DFT (PBEsol) run on InGa₂YN₄ (space group P4̄2m, No. 111) finished: calculated smallest valence-to-conduction band gap at the same k-point = 1.333 eV
PBE0@PBE run on ordered In₀.₅Ga₀.₅S, 2D form finished: calculated smallest valence-to-conduction band gap at the same k-point = 3.695 eV
DFT (LDA) run on h-boron nitride, +2.4% biaxial strain parallel to (0001) finished: calculated smallest valence-to-conduction band gap at the same k-point = 3.218 eV [lab value: BN (hexagonal (layered), P63/mmc): smallest direct gap = 6.42 eV (film, 300 K, photocurrent excitation spectroscopy)]
GW (G0W0 from PBE) run on ordered Hf₀.₅Ti₀.₅O₂ (space group P4̄m2, No. 115), lattice fixed to that of HfSnO₄ finished: calculated smallest valence-to-conduction band gap at the same k-point = 3.770 eV
hybrid DFT (HSE06) run on ordered PbZr₀.₅Ti₀.₅O₃ (space group Amm2, No. 38) (remark: doubtful: the step to a band edge, which was taken from another method's bands, may not hold here) finished: calculated smallest valence-to-conduction band gap at the same k-point = 3.657 eV
HSE06@PBE run on ordered Ga₀.₅Al₀.₅As₀.₈₇₅Sb₀.₁₂₅ (space group Pm, No. 6), -3% axial strain in the [001] direction finished: calculated smallest valence-to-conduction band gap at the same k-point = 1.228 eV
DFT (r2SCAN) run on ordered In₀.₂Al₀.₈P₀.₆As₀.₄ (space group R3m, No. 160), (0001) biaxial strain, ε_∥ = +2.4%, ε_⊥ = 0 finished: calculated smallest valence-to-conduction band gap at the same k-point = 1.944 eV
WC run on CdSn₅O₆ (space group Cm, No. 8) finished: calculated smallest valence-to-conduction band gap at the same k-point = 1.297 eV
hybrid DFT (HSE06) run on ordered ZnS₀.₂Se₀.₈ (space group I4̄m2, No. 119) finished: calculated smallest valence-to-conduction band gap at the same k-point = 2.645 eV [lab value: ZnS0.2Se0.8 (P63mc): band gap = 2.84 eV (nanostructure, UV-vis absorption edge)]
DFT (PBE) run on TiSiO₄ (titanium orthosilicate) (space group Cmmm, No. 65) finished: calculated smallest valence-to-conduction band gap at the same k-point = 1.023 eV
HSE06@PBE run on ZnAl₂SiO₆ (space group P3̄m1, No. 164), under 4.5 GPa pressure finished: calculated smallest valence-to-conduction band gap at the same k-point = 2.762 eV
DFT (r2SCAN) run on wurtzite magnesium telluride (space group P6₃mc, No. 186), -1.5% biaxial strain parallel to (0001) finished: calculated smallest valence-to-conduction band gap at the same k-point = 3.225 eV [lab value: unstrained MgTe (β, wurtzite, P63mc): band gap = 3.49 eV (direct)]
HSE06@PBE run on LiBaGaF₆ (space group P3̄1c, No. 163), +0.5% axial strain in the [0001] direction finished: calculated smallest valence-to-conduction band gap at the same k-point = 8.390 eV
HSE06@PBE run on NaLi5P2 (space group P3m1), +1% biaxial strain in the (0001) plane finished: calculated smallest valence-to-conduction band gap at the same k-point = 2.496 eV
DFT (PBE) run on TiGeO₄ (space group Cmmm, No. 65) finished: calculated smallest valence-to-conduction band gap at the same k-point = 1.200 eV
HSE06@PBE run on CdZnS2 (space group R3m), on the lattice of CdZnSe2 finished: calculated smallest valence-to-conduction band gap at the same k-point = 1.956 eV
B3LYP run on MgBi₂TiO₆ (space group R3̄, No. 148), -1.5% biaxial strain parallel to (0001) finished: calculated smallest valence-to-conduction band gap at the same k-point = 4.099 eV
HSE06+D3(BJ) run on ordered MgSe₀.₅Te₀.₅ (space group Pmn2₁, No. 31) finished: calculated smallest valence-to-conduction band gap at the same k-point = 2.845 eV
HSE06@PBE run on Ga₆P₅As (space group Pmm2, No. 25) finished: calculated smallest valence-to-conduction band gap at the same k-point = 2.085 eV
HSEsol run on Y2ScInN4 (space group I-4m2) finished: calculated smallest valence-to-conduction band gap at the same k-point = 1.820 eV
HSEsol run on SrH₂ (strontium dihydride) (space group P4₂/mnm, No. 136) finished: calculated smallest valence-to-conduction band gap at the same k-point = 3.224 eV
HSE06+D4 run on Mg₆ZnO₇ (space group R3̄m, No. 166) finished: calculated smallest valence-to-conduction band gap at the same k-point = 5.406 eV
HSE06@PBE run on MgCd₂S₃ (space group P6₃mc, No. 186), under 3 GPa pressure finished: calculated smallest valence-to-conduction band gap at the same k-point = 2.698 eV
HSE06@PBE run on ordered Sn₀.₅Ge₀.₅Se₀.₅Te₀.₅ (space group Pmn2₁, No. 31), +1% axial strain in the [001] direction finished: calculated smallest valence-to-conduction band gap at the same k-point = 0.952 eV